Computed values

## TaWMo2Te8 in P3m1
MACE-MPA-0 (machine-learned potential) results
remark: doubtful: it includes the strain energy of another functional's geometry
enthalpy of formation: -0.26 eV atom⁻¹

## AlBN2 in P-3m1, at 2 gigapascals
PBE+D3(BJ) results
reciprocal of the direction-averaged inverse hole effective mass: 2.590 m_0

## InTe in C2/m
PBE+D3(BJ) results
wavenumber of the lowest-lying optical phonon at the Brillouin zone centre (negative if imaginary): 44.69 cm⁻¹

## AlPS2Te2 in C2
r²SCAN+rVV10 results
theoretical Eg: 0.70 eV

## GaIn2Sb3 in P3m1
GGA-PBE results
cell volume per atom: 34.7 Å^3/atom

## In3GaTe2Se2 in P3m1, -3% uniaxial strain along [1-100]
PBE+D3(BJ) results
remark: without LO-TO splitting
highest optical phonon frequency at Γ: 249 cm⁻¹

## NiLa3O6 in Cmc2_1
PBE+U results
net magnetization: 0.30 Bohr magnetons per atom

## stannic sulfide (SnS2), atomically thin sheet
HSE06@PBE results
E_vac − E_CBM: 5.03 eV

## Ru3Ge in Pm-3m
PET-OMat-S (machine-learned potential) results
longitudinal acoustic velocity (polycrystalline average): 4.896 km/s
polycrystalline transverse sound velocity: 1.480 km/s
θD from the mean sound velocity: 207.5 K

## GeHgSTe in P4/mmm
GGA-PBEsol results
single-crystal elastic constant C33: 111.2 GPa
single-crystal elastic constant C44: 13.25 GPa

## alpha-titanium aluminium carbide 312
WC results
DOS within ~0.4 eV of EF: 0.322 states/eV per atom

## ZnSn3O4 in P4mm, at 6 GPa
HSE06 results
theoretical Eg: 0.00 eV

## NbZrSr2O6 in P4/mmm, starting from the P4/mmm structure
MACE-MPA-0 (machine-learned potential) results
cell volume per atom: 14.2 Å^3/atom

## Mo2WTaS8 in Pmm2, -1.6% [001] uniaxial strain
PBE+D3(BJ) results
longest center-to-vertex distance in the S coordination polyhedron: 2.433 angstrom
average strain perpendicular to the loading direction: 0.270 %

## ordered In0.5Ga0.5As in P3m1, at 6 gigapascals
GGA-PBEsol results
theoretical Eg: 0.00 eV
observed: In0.5Ga0.5As (alloy): band gap = 0.8 eV (polycrystal, 100 K, direct, n = 5e16 to 2.5e18 cm-3, photoconductivity)

## tantalum disulphide (TaS2), atomically thin sheet, +3% in-plane biaxial strain
LDA results
DOS within ~0.2 eV of EF: 0.558 states/eV per atom
energy relative to the unstrained structure: 20.55 meV/atom
average in-plane stress σ2D (+ tensile, − compressive): 3.323 N/m

## Sn2Cu3CdO8 in Imm2
GGA-PBEsol results
enthalpy of formation: -1.10 eV atom⁻¹

## ordered Ga0.5Al0.5As in P3m1, under biaxial strain of +1% in the (0001) plane
SevenNet-0+D3(BJ) (machine-learned potential) results
remark: without LO-TO splitting
highest optical phonon frequency at Γ: 301 cm⁻¹

## CaCdZn in Ima2, +1.5% biaxial strain in the (001) plane
GGA-PBE results
length of lattice vector a: 4.856 angstrom
b: 8.136 angstrom
lattice parameter c: 7.458 angstrom
density ρ: 4.912 g cm⁻³
mean distance to the closest neighbouring atom: 2.894 angstrom
minimum first-shell distance around Cd: 2.793 angstrom

## cubic barium metatitanate, under biaxial strain of -1% in the (111) plane
MACE-MPA-0+D3(BJ) (machine-learned potential) results
cell volume per atom: 12.7 Å^3/atom
observed: unstrained BaTiO3 (Pm-3m): volume = 13.14 Å³/atom (298 K, diffraction)

## ScInNAs in P3m1
GGA-PBE results
enthalpy of formation: -0.57 eV atom⁻¹

## ordered In0.5Ga0.5Te, atomically thin sheet
r²SCAN results
remark: doubtful
E_vac − E_CBM: 3.96 eV

## wurtzite aluminium arsenide
AM05 results
cell volume per atom: 23.3 Å^3/atom
observed: AlAs (F-43m): volume = 22.67 Å³/atom (diffraction)

## Na2MnZnSb2 in P-4m2
SevenNet-0 (machine-learned potential) results
B0: 24 GPa